Simulation summary

When C5H10N2Se2 (C2/c) is calculated with HSE06+D3, the calculated band gap is 3.72 eV. We ran r2SCAN on V3Mn4Ga (R-3m) (remark: doubtful) and found that its density of states within about 0.2 eV of the Fermi level is 0.478 states/eV per atom, its spin polarisation near the Fermi level is 17.70 % and its largest spin moment on one atom is 3.144 μB. When Mn2Co4GeSb (P4/mmm) is calculated with HSE06 (remark: doubtful: it includes the strain energy of another functional's geometry), the formation energy is -0.24 eV/atom. When K2ZrTaO6 (Fm-3m) (+0.75% (001) biaxial strain) is calculated with PBEsol, the density of states within about 0.2 eV of the Fermi level is 0.521 states/eV per atom, the energy relative to the unstrained cell is 1.694 meV/atom and the mean in-plane stress, positive in tension is 2.946 GPa. When Zr3Ga2 (P4/mbm) is calculated with r2SCAN, the volume is 19.9 Å³/atom. As measured, it has a volume of 19.94 Å³/atom (diffraction). We ran r2SCAN on Cd3Sn2Se3TeS (Cm) and found that its electron effective mass is 0.40 m_e. When NaNCO (Cmcm) (under 8 GPa) is calculated with GLLB-SC, the electron effective mass is 1.45 m_e. We ran LDA on NbRuFeIn (F-43m) ((001) biaxial strain, ε_∥ = +3%, ε_⊥ = 0) and found that its density of states within about 0.2 eV of the Fermi level is 0.327 states/eV per atom and its mean Fermi velocity is 1.927 10⁵ m/s. We ran BEEF-vdW on Nb2Ir2In (P4/mbm) (on the lattice of Nb2Co2In) and found that its density of states within about 0.2 eV of the Fermi level is 0.598 states/eV per atom. When Al3NiRu (P3m1) is calculated with HSE06, the volume is 14.5 Å³/atom. When Cu7Pb (Fm-3m) is calculated with SevenNet-0 (machine-learned potential), the formation energy is 0.22 eV/atom. When ZrCu2Sb (P63/mmc) is calculated with PET-OMat-S (machine-learned potential), the lowest optical phonon at the zone centre (negative if imaginary) is 49.09 cm⁻¹. We ran HSE06 on K2AgF3 (P-3m1) and found that its calculated band gap is 4.09 eV. When WZnAl2 (I4/mmm) is calculated with r2SCAN, the density of states within about 0.2 eV of the Fermi level is 0.065 states/eV per atom. We ran PBEsol+DMFT on NbAg5Zn4 (P4/mmm) and found that its largest lasting moment of a d shell in the paramagnet is 0.178 μB, its largest instantaneous moment of a d shell is 1.795 μB and its mass enhancement of the quasiparticles is 1.067. We ran SevenNet-l3i5 (machine-learned potential) on Sr4Bi3SbO14 (C2/m) and found that its formation energy is -1.80 eV/atom. When PbZn4SSe4 (I-4m2) is calculated with evGW0@r²SCAN, the calculated band gap is 1.48 eV. When BaSrSbBr (R3m) is calculated with r2SCAN, the elastic Debye temperature is 164.3 K. We ran PBEsol on Sn2Mg2SSe3 (P3m1) (keeping the Pb2Mg2SSe3 lattice) and found that its hole mass (harmonic mean over directions) is 0.553 m_e. When stannite-type Ag2ZnSnS4 (under 1.5 GPa) is calculated with r²SCAN0, the calculated smallest direct gap is 2.351 eV. We ran HSE06 on chalcopyrite LiInSe2 (remark: doubtful: it includes the strain energy of another functional's geometry) and found that its formation energy is -1.02 eV/atom. We ran LDA on ZrVS2Se2 (P-6m2) and found that its density of states within about 0.2 eV of the Fermi level is 0.501 states/eV per atom, its spin polarisation near the Fermi level is -52.12 % and its largest spin moment on one atom is 0.695 μB. We ran PET-OMAD-S (machine-learned potential) on ScHfIn4 (F-43m) and found that its formation energy is -0.05 eV/atom. We ran BEEF-vdW on Sc3Hf3MnTeSe (P-6) (without spin polarization) and found that its density of states within about 0.4 eV of the Fermi level is 0.989 states/eV per atom.